Calculated properties

Task: estimate the rev-vdW-DF2 result for ReMo₂NbS₈ (P3m1) (+3% (0001) biaxial strain).
Answer: total magnetic moment per atom 0.02 μ_B/atom

Q: What does DFT-PBE give for NbScO₄ (Cmmm) ([010] axis strained uniaxially by +1.5%)?
A: The average volume per atom is 12.3 Å3/atom.

Q: What does PBEsol+D3(BJ) give for a 2D sheet of SnSSe (uniaxial strain of +1.5% in the sheet plane, transverse to the shortest primitive vector) (remark: doubtful)?
A: The ionization potential is 6.42 eV.

Task: estimate the MACE-MPA-0 (machine-learned potential) result for YSiGeNbO₈ (I-4m2).
Answer: polycrystalline shear modulus in the Voigt-Reuss-Hill approximation 74.08 GPa, isotropic Young's modulus in the Voigt–Reuss–Hill (VRH) scheme 196.9 GPa, C11 332.9 GPa, C12 75.81 GPa, C13 137.2 GPa and C33 383.4 GPa

Task: estimate the DFT-r2SCAN result for MnGeO₃ (R3c) (under 10 GPa) (remark: not the ground state).
Answer: largest on-site spin moment 4.521 μB
In experiments on MnGeO3 (orthorhombic, Pbca) at ambient pressure, the ordered moment is 4.27 μB (for Mn, 1.1 K, Mn II site).

Q: What does DFT-PBE give for RhMo (R-3m)?
A: The density of states within about 0.2 eV of the Fermi energy is 0.944 states/eV per atom and the mean Fermi velocity ⟨vF⟩ is 5.798 10⁵ m/s.

Task: estimate the SevenNet-l3i5 (machine-learned potential) result for NbInBa₂O₆ (P4/mmm) ((001) biaxial strain, ε∥ = +3%, ε⊥ = 0) (remark: without LO-TO splitting).
Answer: top zone-centre optical mode 716 cm-1

Q: What does PBE+D3(BJ) give for VInP₂I₂ (P-6m2)?
A: The unit cell dimension a is 3.764 Å, the lattice parameter c is 12.30 Å, the ρ_calc is 5.300 g/cc, the average nearest-neighbor distance is 2.671 Å, the shortest bond length from V to its first coordination sphere is 2.435 Å and the largest V–ligand distance in the first coordination shell is 2.435 Å.

Q: What does SevenNet-0 (machine-learned potential) give for Ag₄FCl₃ (P4/mmm) (-0.5% (110) biaxial strain)?
A: The average volume per atom is 20.9 Å3/atom.

Q: What does DFT (LDA) give for SnMoSe4 (P3m1) (at 4 GPa) (remark: doubtful)?
A: The density of states within about 0.2 eV of the Fermi energy is 0.272 states/eV per atom.

Q: What does PET-OMAD-S (machine-learned potential) give for a 2D sheet of SnTaTe₄ (+2% in-plane biaxial strain)?
A: The lowest ω_opt(Γ) (< 0 if imaginary) is 17.23 cm-1.

Q: What does PET-OMAD-S+D3(BJ) (machine-learned potential) give for GaLaSrO₄ (I4mm) ([110] axis strained uniaxially by -1%)?
A: The average volume per atom is 13.0 Å3/atom.

Task: estimate the DFT-PBEsol result for CuAg₂Co₅ (P3m1) ((0001) biaxial strain, ε∥ = -2.25%, ε⊥ = 0).
Answer: total magnetic moment per atom 0.98 μ_B/atom

Task: estimate the DFT-PBEsol result for InAgOS (P3m1) (under 1 GPa).
Answer: density of states within about 0.2 eV of the Fermi energy 0.398 states/eV per atom and mean Fermi velocity ⟨vF⟩ 2.949 10⁵ m/s

Task: estimate the DFT-PBEsol result for Mn₄AgO₈ (R-3m) ([11-20] axis strained uniaxially by +2.4%).
Answer: largest on-site spin moment 2.629 μB, E_strained − E_unstrained 4.602 meV per atom and uniaxial stress (+ tensile, − compressive) 5.373 GPa

Q: What does GFN1-xTB (tight binding) give for GaAl₃P₄ (P-43m)?
A: The average volume per atom is 21.7 Å3/atom.

Task: estimate the GFN1-xTB (tight binding) result for Si₅CGe₄ (R3m) (+2% (0001) biaxial strain).
Answer: average volume per atom 21.1 Å3/atom

Task: estimate the GW (G0W0@PBE) result for SnInCo₃S₂ (R-3m).
Answer: calculated band gap Eg 0.52 eV

Q: What does DFT-PBEsol give for L12 AuAg₃ (Pm-3m)?
A: The ρ_calc is 12.94 g/cc, the average nearest-neighbor distance is 2.869 Å, the unit cell dimension a is 4.058 Å and the mean bond length between the Ag site and its 12 nearest neighbours is 2.869 Å.

Task: estimate the DFT (LDA) result for a 2D sheet of WSSe (remark: doubtful).
Answer: CBM depth below vacuum 4.16 eV

Q: What does DFT-PBEsol give for L12 FePt₃ (Pm-3m)?
A: The ρ_calc is 18.59 g/cc, the average nearest-neighbor distance is 2.725 Å, the unit cell dimension a is 3.854 Å and the mean bond length between the Pt site and its 12 nearest neighbours is 2.725 Å.
As measured, it has a density of 18.42 g/cm³ (isoferroplatinum, calculated from X-ray cell) and a = 3.866 Å (isoferroplatinum).

Task: estimate the DFT-PBEsol result for Ti₂CaSrO₆ (Cmcm).
Answer: largest Ti–ligand distance in the first coordination shell 1.964 Å

Q: What does DFT (LDA) give for GeSi₇ (Pmm2) (+3% shear, axes [100] and [010])?
A: The E_strained − E_unstrained is 2.781 meV per atom and the shearing stress is 1.499 GPa.

Q: What does mBJ give for NbYBa₂O₆ (Fm-3m) ([111] axis strained uniaxially by +1.5%) (remark: doubtful)?
A: The harmonic mean of the directional hole effective masses is 1.758 m₀.

Task: estimate the DFT-PBEsol result for PbNbS₂ (P6₃/mmc).
Answer: formation energy from the elements -0.98 eV atom⁻¹

Task: estimate the RPBE result for NbTi2Si6 (C222) (remark: doubtful: it includes the strain energy of another functional's geometry).
Answer: formation energy from the elements -0.52 eV atom⁻¹

Q: What does PBE+D3(BJ) give for Pd₂VTe₄Se₂ (P3m1)?
A: The density of states within about 0.2 eV of the Fermi energy is 0.591 states/eV per atom, the spin polarization ratio near the Fermi energy is 49.11 % and the largest on-site spin moment is 1.625 μB.

Task: estimate the r2SCAN+D3(BJ) result for GaSe (P-6m2).
Answer: average volume per atom 24.5 Å3/atom
When it is measured, the volume is 24.14 Å³/atom (diffraction).

Task: estimate the PBE+D3(BJ) result for PtSTe (P2₁/m).
Answer: unit cell dimension a 4.933 Å, unit cell dimension b 3.842 Å, lattice parameter c 6.605 Å, ρ_calc 9.415 g/cc and average nearest-neighbor distance 2.500 Å

Task: estimate the MACE-MPA-0 (machine-learned potential) result for SiGe (I-4m2) (+3% strain along the [110] axis, no transverse cell relaxation) (remark: without LO-TO splitting).
Answer: top zone-centre optical mode 397 cm-1
Measurements on Si0.5Ge0.5 (diamond-type random alloy, Fd-3m) find a highest zone-centre phonon of 490 cm⁻¹ (film, 300 K, Raman scattering).

Task: estimate the DFT-HSE06 result for TiSiO₄ (P2) ([010] axis strained uniaxially by -2.4%).
Answer: calculated band gap Eg 5.34 eV

Task: estimate the DFT-PBEsol result for Pb₂SSe (R-3m).
Answer: ρ_calc 8.074 g/cc, average nearest-neighbor distance 2.981 Å, unit cell dimension a 4.244 Å, lattice parameter c 20.78 Å and mean bond length between the Pb site and its 6 nearest neighbours 3.001 Å